DFT results

Crystal, Space group, Case, Theory, Remark, Result, experiment
CuAl3As2Se2, P-4m2, "temperature: 300, grain: 20", "Boltzmann equation in PET-MAD, on a structure that the potential relaxed and DFT didn't", -, "average phonon thermal conductivity at room temperature from Boltzmann transport with an ML potential 10.16 W m⁻¹ K⁻¹; maximum directional lattice thermal conductivity κ_lat at room temperature (BTE with MLIP force constants) 12.14 W m⁻¹ K⁻¹; lattice contribution to the thermal conductivity at room temperature, minimized over direction (Boltzmann equation, ML interatomic potential) 6.19 W m⁻¹ K⁻¹; MLIP-based Boltzmann-transport lattice thermal conductivity anisotropy (highest/lowest direction) at room temperature 1.96; average isotopically pure lattice thermal conductivity at room temperature (BTE, machine-learning potential) 10.29 W m⁻¹ K⁻¹; MLIP-predicted mean relative line width of the phonon modes at room temperature from the Peierls-Boltzmann equation 1.08 %", -
cubic FeSi (iron monosilicide), #198, temperature: 300, "Boltzmann equation in PET-OMat, on a structure that the potential relaxed and DFT didn't", -, "average phonon thermal conductivity at room temperature from Boltzmann transport with an ML potential 17.36 W m⁻¹ K⁻¹; maximum directional lattice thermal conductivity κ_lat at room temperature (BTE with MLIP force constants) 17.36 W m⁻¹ K⁻¹; lattice contribution to the thermal conductivity at room temperature, minimized over direction (Boltzmann equation, ML interatomic potential) 17.36 W m⁻¹ K⁻¹; MLIP-based Boltzmann-transport lattice thermal conductivity anisotropy (highest/lowest direction) at room temperature 1.00; average isotopically pure lattice thermal conductivity at room temperature (BTE, machine-learning potential) 17.64 W m⁻¹ K⁻¹; MLIP-predicted mean relative line width of the phonon modes at room temperature from the Peierls-Boltzmann equation 0.61 %", thermal conductivity 10.1 W/(m K) (293 K)
ZnO, P63mc, "temperature: 300, grain: 20", "Boltzmann equation in PET-MAD, on a structure that the potential relaxed and DFT didn't", -, "average phonon thermal conductivity at room temperature from Boltzmann transport with an ML potential 53.75 W m⁻¹ K⁻¹; maximum directional lattice thermal conductivity κ_lat at room temperature (BTE with MLIP force constants) 62.43 W m⁻¹ K⁻¹; lattice contribution to the thermal conductivity at room temperature, minimized over direction (Boltzmann equation, ML interatomic potential) 49.41 W m⁻¹ K⁻¹; MLIP-based Boltzmann-transport lattice thermal conductivity anisotropy (highest/lowest direction) at room temperature 1.26; average isotopically pure lattice thermal conductivity at room temperature (BTE, machine-learning potential) 60.30 W m⁻¹ K⁻¹; MLIP-predicted mean relative line width of the phonon modes at room temperature from the Peierls-Boltzmann equation 0.70 %", "ZnO (wurtzite, P63mc): thermal conductivity 60 W/(m K) (300 K)"
MgGa2O4, P4122, "temperature: 300, grain: 50", "Boltzmann equation in PET-MAD, on a structure that the potential relaxed and DFT didn't", -, "average phonon thermal conductivity at room temperature from Boltzmann transport with an ML potential 25.27 W m⁻¹ K⁻¹; maximum directional lattice thermal conductivity κ_lat at room temperature (BTE with MLIP force constants) 26.24 W m⁻¹ K⁻¹; lattice contribution to the thermal conductivity at room temperature, minimized over direction (Boltzmann equation, ML interatomic potential) 24.78 W m⁻¹ K⁻¹; MLIP-based Boltzmann-transport lattice thermal conductivity anisotropy (highest/lowest direction) at room temperature 1.06; average isotopically pure lattice thermal conductivity at room temperature (BTE, machine-learning potential) 25.60 W m⁻¹ K⁻¹; MLIP-predicted mean relative line width of the phonon modes at room temperature from the Peierls-Boltzmann equation 0.94 %", "MgGa2O4 (spinel, Fd-3m): thermal conductivity 16.26 W/(m K) (single crystal, 298 K)"
HgGa4P4Se, R3m, temperature: 300, "Boltzmann equation in PET-MAD, on a structure that the potential relaxed and DFT didn't", -, "average phonon thermal conductivity at room temperature from Boltzmann transport with an ML potential 6.25 W m⁻¹ K⁻¹; maximum directional lattice thermal conductivity κ_lat at room temperature (BTE with MLIP force constants) 7.99 W m⁻¹ K⁻¹; lattice contribution to the thermal conductivity at room temperature, minimized over direction (Boltzmann equation, ML interatomic potential) 2.76 W m⁻¹ K⁻¹; MLIP-based Boltzmann-transport lattice thermal conductivity anisotropy (highest/lowest direction) at room temperature 2.89; average isotopically pure lattice thermal conductivity at room temperature (BTE, machine-learning potential) 6.42 W m⁻¹ K⁻¹; MLIP-predicted mean relative line width of the phonon modes at room temperature from the Peierls-Boltzmann equation 1.64 %", -
orthorhombic BaSnS3, #62, temperature: 300, "Boltzmann equation in PET-MAD, on a structure that the potential relaxed and DFT didn't", -, "average phonon thermal conductivity at room temperature from Boltzmann transport with an ML potential 2.59 W m⁻¹ K⁻¹; maximum directional lattice thermal conductivity κ_lat at room temperature (BTE with MLIP force constants) 3.54 W m⁻¹ K⁻¹; lattice contribution to the thermal conductivity at room temperature, minimized over direction (Boltzmann equation, ML interatomic potential) 2.03 W m⁻¹ K⁻¹; MLIP-based Boltzmann-transport lattice thermal conductivity anisotropy (highest/lowest direction) at room temperature 1.75; average isotopically pure lattice thermal conductivity at room temperature (BTE, machine-learning potential) 2.61 W m⁻¹ K⁻¹; MLIP-predicted mean relative line width of the phonon modes at room temperature from the Peierls-Boltzmann equation 2.28 %", -
delafossite CuFeO2, R-3m, temperature: 300, "Boltzmann equation in PET-OMat, on a structure that the potential relaxed and DFT didn't", without scattering by spins, "average phonon thermal conductivity at room temperature from Boltzmann transport with an ML potential 17.04 W m⁻¹ K⁻¹; maximum directional lattice thermal conductivity κ_lat at room temperature (BTE with MLIP force constants) 26.83 W m⁻¹ K⁻¹; lattice contribution to the thermal conductivity at room temperature, minimized over direction (Boltzmann equation, ML interatomic potential) 12.15 W m⁻¹ K⁻¹; MLIP-based Boltzmann-transport lattice thermal conductivity anisotropy (highest/lowest direction) at room temperature 2.21; average isotopically pure lattice thermal conductivity at room temperature (BTE, machine-learning potential) 17.22 W m⁻¹ K⁻¹; a-axis lattice thermal conductivity at room temperature (BTE, machine-learned potential) 12.15 W m⁻¹ K⁻¹", "thermal conductivity 6 W/(m K) (304 K), thermal conductivity 8.6 W/(m K) (301 K)"
monoclinic ZrTe4, #11, "temperature: 300, grain: 50", "Boltzmann equation in PET-MAD, on a structure that the potential relaxed and DFT didn't", -, "average phonon thermal conductivity at room temperature from Boltzmann transport with an ML potential 1.47 W m⁻¹ K⁻¹; maximum directional lattice thermal conductivity κ_lat at room temperature (BTE with MLIP force constants) 3.33 W m⁻¹ K⁻¹; lattice contribution to the thermal conductivity at room temperature, minimized over direction (Boltzmann equation, ML interatomic potential) 0.16 W m⁻¹ K⁻¹; MLIP-based Boltzmann-transport lattice thermal conductivity anisotropy (highest/lowest direction) at room temperature 20.28; average isotopically pure lattice thermal conductivity at room temperature (BTE, machine-learning potential) 1.48 W m⁻¹ K⁻¹; MLIP-predicted mean relative line width of the phonon modes at room temperature from the Peierls-Boltzmann equation 2.90 %", -
rhombohedral CaLa2CoO6, #148, temperature: 300, "Boltzmann equation in PET-OMat, on a structure that the potential relaxed and DFT didn't", without scattering by spins, "average phonon thermal conductivity at room temperature from Boltzmann transport with an ML potential 2.10 W m⁻¹ K⁻¹; maximum directional lattice thermal conductivity κ_lat at room temperature (BTE with MLIP force constants) 2.22 W m⁻¹ K⁻¹; lattice contribution to the thermal conductivity at room temperature, minimized over direction (Boltzmann equation, ML interatomic potential) 1.84 W m⁻¹ K⁻¹; MLIP-based Boltzmann-transport lattice thermal conductivity anisotropy (highest/lowest direction) at room temperature 1.21; average isotopically pure lattice thermal conductivity at room temperature (BTE, machine-learning potential) 2.10 W m⁻¹ K⁻¹; a-axis lattice thermal conductivity at room temperature (BTE, machine-learned potential) 2.22 W m⁻¹ K⁻¹", -
orthorhombic LiGaS2 (lithium gallium sulfide), #33, temperature: 300, "Boltzmann equation in PET-MAD, on a structure that the potential relaxed and DFT didn't", -, "average phonon thermal conductivity at room temperature from Boltzmann transport with an ML potential 11.36 W m⁻¹ K⁻¹; maximum directional lattice thermal conductivity κ_lat at room temperature (BTE with MLIP force constants) 12.60 W m⁻¹ K⁻¹; lattice contribution to the thermal conductivity at room temperature, minimized over direction (Boltzmann equation, ML interatomic potential) 10.25 W m⁻¹ K⁻¹; MLIP-based Boltzmann-transport lattice thermal conductivity anisotropy (highest/lowest direction) at room temperature 1.23; average isotopically pure lattice thermal conductivity at room temperature (BTE, machine-learning potential) 11.60 W m⁻¹ K⁻¹; MLIP-predicted mean relative line width of the phonon modes at room temperature from the Peierls-Boltzmann equation 0.87 %", "thermal conductivity 9.108 W/(m K) (along b, 296.7 K, laser flash)"
tetragonal Zn3BeS4, #121, temperature: 300, "Boltzmann equation in PET-MAD, on a structure that the potential relaxed and DFT didn't", -, "average phonon thermal conductivity at room temperature from Boltzmann transport with an ML potential 18.55 W m⁻¹ K⁻¹; maximum directional lattice thermal conductivity κ_lat at room temperature (BTE with MLIP force constants) 19.07 W m⁻¹ K⁻¹; lattice contribution to the thermal conductivity at room temperature, minimized over direction (Boltzmann equation, ML interatomic potential) 17.51 W m⁻¹ K⁻¹; MLIP-based Boltzmann-transport lattice thermal conductivity anisotropy (highest/lowest direction) at room temperature 1.09; average isotopically pure lattice thermal conductivity at room temperature (BTE, machine-learning potential) 19.90 W m⁻¹ K⁻¹; MLIP-predicted mean relative line width of the phonon modes at room temperature from the Peierls-Boltzmann equation 0.69 %", -
orthorhombic zinc germanium dinitride, -, "temperature: 300, grain: 20", "Boltzmann equation in PET-MAD, on a structure that the potential relaxed and DFT didn't", -, "average phonon thermal conductivity at room temperature from Boltzmann transport with an ML potential 68.68 W m⁻¹ K⁻¹; maximum directional lattice thermal conductivity κ_lat at room temperature (BTE with MLIP force constants) 73.65 W m⁻¹ K⁻¹; lattice contribution to the thermal conductivity at room temperature, minimized over direction (Boltzmann equation, ML interatomic potential) 64.12 W m⁻¹ K⁻¹; MLIP-based Boltzmann-transport lattice thermal conductivity anisotropy (highest/lowest direction) at room temperature 1.15; average isotopically pure lattice thermal conductivity at room temperature (BTE, machine-learning potential) 74.88 W m⁻¹ K⁻¹; MLIP-predicted mean relative line width of the phonon modes at room temperature from the Peierls-Boltzmann equation 0.71 %", -
monoclinic BaCuInF7, #15, temperature: 300, "Boltzmann equation in PET-OMat, on a structure that the potential relaxed and DFT didn't", without scattering by spins, "average phonon thermal conductivity at room temperature from Boltzmann transport with an ML potential 1.18 W m⁻¹ K⁻¹; maximum directional lattice thermal conductivity κ_lat at room temperature (BTE with MLIP force constants) 1.53 W m⁻¹ K⁻¹; lattice contribution to the thermal conductivity at room temperature, minimized over direction (Boltzmann equation, ML interatomic potential) 0.77 W m⁻¹ K⁻¹; MLIP-based Boltzmann-transport lattice thermal conductivity anisotropy (highest/lowest direction) at room temperature 1.99; average isotopically pure lattice thermal conductivity at room temperature (BTE, machine-learning potential) 1.18 W m⁻¹ K⁻¹; a-axis lattice thermal conductivity at room temperature (BTE, machine-learned potential) 1.46 W m⁻¹ K⁻¹", -
orthorhombic CrVO4 (chromium orthovanadate), #63, "temperature: 300, grain: 50", "Boltzmann equation in PET-OMat, on a structure that the potential relaxed and DFT didn't", -, "average phonon thermal conductivity at room temperature from Boltzmann transport with an ML potential 23.12 W m⁻¹ K⁻¹; maximum directional lattice thermal conductivity κ_lat at room temperature (BTE with MLIP force constants) 24.71 W m⁻¹ K⁻¹; lattice contribution to the thermal conductivity at room temperature, minimized over direction (Boltzmann equation, ML interatomic potential) 21.17 W m⁻¹ K⁻¹; MLIP-based Boltzmann-transport lattice thermal conductivity anisotropy (highest/lowest direction) at room temperature 1.17; average isotopically pure lattice thermal conductivity at room temperature (BTE, machine-learning potential) 23.24 W m⁻¹ K⁻¹; MLIP-predicted mean relative line width of the phonon modes at room temperature from the Peierls-Boltzmann equation 0.71 %", -
orthorhombic MoO2 (molybdenum(IV) oxide), #62, temperature: 300, "Boltzmann equation in PET-MAD, on a structure that the potential relaxed and DFT didn't", -, "average phonon thermal conductivity at room temperature from Boltzmann transport with an ML potential 11.12 W m⁻¹ K⁻¹; maximum directional lattice thermal conductivity κ_lat at room temperature (BTE with MLIP force constants) 12.94 W m⁻¹ K⁻¹; lattice contribution to the thermal conductivity at room temperature, minimized over direction (Boltzmann equation, ML interatomic potential) 9.55 W m⁻¹ K⁻¹; MLIP-based Boltzmann-transport lattice thermal conductivity anisotropy (highest/lowest direction) at room temperature 1.36; average isotopically pure lattice thermal conductivity at room temperature (BTE, machine-learning potential) 11.39 W m⁻¹ K⁻¹; MLIP-predicted mean relative line width of the phonon modes at room temperature from the Peierls-Boltzmann equation 1.16 %", -
tetragonal NdVO4 (neodymium orthovanadate), #141, temperature: 300, "Boltzmann equation in PET-OMat, on a structure that the potential relaxed and DFT didn't", -, "average phonon thermal conductivity at room temperature from Boltzmann transport with an ML potential 7.12 W m⁻¹ K⁻¹; maximum directional lattice thermal conductivity κ_lat at room temperature (BTE with MLIP force constants) 9.67 W m⁻¹ K⁻¹; lattice contribution to the thermal conductivity at room temperature, minimized over direction (Boltzmann equation, ML interatomic potential) 5.84 W m⁻¹ K⁻¹; MLIP-based Boltzmann-transport lattice thermal conductivity anisotropy (highest/lowest direction) at room temperature 1.66; average isotopically pure lattice thermal conductivity at room temperature (BTE, machine-learning potential) 7.17 W m⁻¹ K⁻¹; MLIP-predicted mean relative line width of the phonon modes at room temperature from the Peierls-Boltzmann equation 2.10 %", -